DFT results

- BiOCl [R-3m]: r2SCAN+rVV10 B_0 35 GPa [lab value: BiOCl (P4/nmm): bulk modulus 54 GPa (nanostructure, high-pressure X-ray diffraction)]
- tetragonal zinc sulfide [#136]: DFT-r2SCAN B_0 71 GPa [lab value: ZnS (F-43m): bulk modulus 77.1 GPa]
- BaCu6O4 [I4122]: r2SCAN+U B_0 76 GPa
- C40 tantalum digermanide: DFT-PBEsol B_0 166 GPa
- monoclinic Na2AgAuSe2 [#12]: DFT-r2SCAN B_0 25 GPa
- monoclinic SrPbCu4O4 [#14]: r2SCAN+U B_0 57 GPa
- hexagonal YB [#194]: DFT (LDA) B_0 85 GPa
- D022 TaNi3 [#139]: DFT-r2SCAN B_0 244 GPa